## 3C-gallium phosphide
GFN1-xTB (tight binding) results
polycrystalline shear modulus in the Voigt-Reuss-Hill approximation: 39.16 GPa
Hill-averaged Young's modulus: 98.72 GPa
C11: 105.3 GPa
C12: 50.38 GPa
C44: 49.67 GPa
νH: 0.261
experimental value: shear modulus = 55.3 GPa (isotropic average of measured elastic constants), Young's modulus = 140 GPa, C11 = 140.5 GPa (cubic), C12 = 62 GPa (zincblende, 300 K), C44 = 70 GPa, Poisson's ratio = 0.31 (single crystal)

## monoclinic ordered Zr0.5Ti0.5N [C2/m], ordered C2/m structure
LAK results
remark: doubtful: it includes the strain energy of another functional's geometry
formation energy: -1.8 eV atom⁻¹

## monoclinic WAsI [Pm], (001)-plane biaxial strain: -4.5%
vdW-DF-C09 results
calculated band gap: 0.0 eV

## ordered GaTe0.5Se0.5, 2D sheet, in-plane εxx = εyy = +0.5%
DFT-PBE results
remark: without LO-TO splitting
maximum zone-center phonon frequency (no LO-TO splitting): 282 1/cm

## ZnInPS [R3m]
DFT (LDA) results
formation energy: -0.5 eV atom⁻¹

## PbFCl-type zirconium oxysulfide, uniaxial strain ∥ [110]: -3%, transverse dimensions constant
DFT-PBEsol results
min. optical phonon freq. at Γ (imag. as negative): 173.0 1/cm

## trigonal Ga5AlAs5P [P3m1]
DFT-PBEsol results
formation energy: -0.3 eV atom⁻¹

## tetragonal Sr3Ti3In2C2 [P-4m2], at the lattice parameters of Sr3Hf3In2C2
rSCAN results
calculated band gap: 0.0 eV

## monoclinic ordered W0.125Mo0.875N [Cm], at p = 6 GPa
RPBE results
DOS near EF (about ±0.4 eV): 0.400 states/eV per atom

## BaFe2HfO6 [P4/mmm]
DFT-r2SCAN results
net magnetic moment μ: 0.8 μB per atom

## cubic Mg4Ag3Au [Im-3m]
vdW-DF results
calculated band gap: 0.0 eV

## NaLiClI [R3m], at 0.5 GPa
DFT-PBE results
a: 4.126 Å
lattice parameter c: 20.28 Å
volumetric mass density: 3.204 g/cm³
average nearest-neighbor distance: 2.831 Å
shortest Cl–X distance (X in the first shell): 2.794 Å
d_max from Cl to its first coordination shell: 2.830 Å

## Mg3PdCu8 [P-4m2]
EAM (force field) results
remark: without LO-TO splitting
maximum zone-center phonon frequency (no LO-TO splitting): 315 1/cm

## tetragonal BaSrHf2O6 [P4/mmm], +3% equibiaxial strain in (001), other strain components zero
DFT-PBEsol results
remark: doubtful
energy relative to the unstrained structure: 30.65 meV per atom

## rhombohedral Sb3AsSe3 [R3m]
PBE+D3(BJ) results
remark: doubtful
average electron effective mass: 1.60 m_0

## Si5C7 [Amm2]
r2SCAN+rVV10 results
d_max from C to its first coordination shell: 1.734 Å

## orthorhombic PdPt2Ni2 [Imm2], at the lattice parameters of CoPt2Ni2
DFT-PBEsol results
average nearest-neighbor distance: 2.484 Å
average distance from the Pd site to its 12 nearest neighbors: 2.619 Å

## InGa4AlN6 [Cm]
HSE06@PBE results
calculated minimum direct band gap: 2.936 eV

## Rh [Fd-3m]
PET-OMat-S (machine-learned potential) results
mean atomic volume: 15 Å3/atom
experimental value: Rh (Fm-3m): volume = 13.75 Å³/atom (diffraction)

## GaAl7N8 [P3m1], at 3 GPa
GLLB-SC results
average electron effective mass: 0.35 m_0

## orthorhombic ordered MoS0.5Te1.5 [Imm2]
r2SCAN+rVV10 results
direction-averaged hole mass mh (harmonic mean): 1.426 m_0

## rhombohedral ordered Cd0.5Hg0.5Se [R3m]
revPBE+D3 results
calculated band gap: 0.0 eV

## Cd4SSe2Te [P3m1], -1.5% biaxial strain in the (0001) plane
DFT-r2SCAN results
out-of-plane strain normal to (0001): 1.329 %

## ScSbSe2Te, 2D sheet
WC results
remark: doubtful
E_vac − E_VBM: 6.0 eV

## wurtzite cadmium telluride [P6_3mc]
DFT-PBEsol results
calculated band gap: 0.7 eV
experimental value: CdTe (wurtzite, P63mc): band gap = 1.53 eV (nanostructure, micro-photoluminescence)

## NaLaZr2O6 [P4/mmm]
DFT-PBEsol results
mean atomic volume: 14 Å3/atom

## K2FeTe2O6 [C2/m]
PBE+U results
a: 10.20 Å
b lattice parameter: 5.972 Å
lattice parameter c: 7.301 Å
cell angle beta (conventional cell): 118.8 deg

## tetragonal Ag6InSn [P4/mmm], (001)-plane biaxial strain: -3%
DFT-r2SCAN results
calculated band gap: 0.0 eV

## zinc-blende Sn0.5Ge0.5, -1.5% equibiaxial strain in (110), other strain components zero
LAK results
DOS near EF (about ±0.2 eV): 0.006 states/eV per atom

## tetragonal molybdenum dioxide
PET-OMat-S (machine-learned potential) results
mean atomic volume: 12 Å3/atom
experimental value: volume = 11.02 Å³/atom (diffraction)

## orthorhombic Tl2OsCl3Br3 [Fmm2]
DFT-PBEsol results
d_max from Os to its first coordination shell: 2.465 Å

## orthorhombic Hg4S2SeTe [Pmmm]
DFT-PBE results
mean atomic volume: 24 Å3/atom